Simulation summary

1. W, (110)-oriented slab, ~11 Å thick, outermost W replaced by Au: RPBE density of states within about 0.2 eV of the Fermi energy 0.707 states/eV per atom
2. TiO2 (C2221), V_O^{×} center (site 1 of 3), 36-atom simulation cell, O-rich chemical potentials: MACE-MPA-0 (machine-learned potential) E_form 5.58 eV
3. MnCoSb6 (C2/m), neutral Sb vacancy (site 1 of 4), 32-atom cell, from the pure elements: MACE-MPA-0 (machine-learned potential) E_form 2.09 eV
4. W2ReS6 (Cm): PBE+D3(BJ) calculated density 8.035 g/cc, mean nearest-neighbour (NN) spacing 2.401 Å, a 16.24 Å, b-axis lattice constant 3.143 Å, c lattice constant 6.302 Å, angle between the a and c axes of the conventional cell 106.5 °
5. ordered Sn0.5Si0.5O2 (Cmmm), (010) slab, 9.8 Å slab: DFT-r2SCAN theoretical direct band gap 1.742 eV
6. matlockite PbFCl, Se_Cl center, 1 of 8 replaced: PBE0@PBE theoretical largest gap near E_F 2.258 eV, theoretical highest occupied to lowest unoccupied eigenvalue gap 1.914 eV, M_tot per cell 1 μB, maximum local spin moment 0.337 μB [measured: undoped PbFCl (P4/nmm): band gap = 5.2 eV (single crystal, reflection spectroscopy)]
7. HfSiSe (P4/nmm), (100) slab, 3.6 Å slab: HSEsol theoretical energy gap 0.00 eV
8. Y2Sc3N5 (C2/m): DFT-PBE (remark: doubtful: it includes the strain energy of another functional's geometry) formation energy per atom -1.77 eV atom⁻¹
9. PdNiSi2 (Pmc21), (010) slab, 11.7 Å slab: DFT-PBEsol density of states within about 0.2 eV of the Fermi energy 0.456 states/eV per atom
10. InAlN2 (I-42d), (110) surface, 6.6 Å film: DFT-PBE theoretical energy gap 1.02 eV [measured: Al0.5In0.5N (alloy, wurtzite, P63mc): optical gap = 2.56 eV (film, sputtered on sapphire, degenerate n-type 10^20-10^21 cm-3, Burstein-Moss shifted)]
11. wurtzite CdTe: DFT-PBE a 4.676 Å, c lattice constant 7.665 Å, calculated density 5.492 g/cc, mean nearest-neighbour (NN) spacing 2.866 Å, shortest interatomic contact 2.866 Å [measured: a = 4.57, c = 7.47 Å (wurtzite, 298 K), density = 5.9 g/cm³ (wurtzite, 300 K)]
12. ordered Ga0.5Al0.5N (P3m1), (11-20) slab, 7.9 Å slab: DFT-PBE E_vac − E_VBM 5.69 eV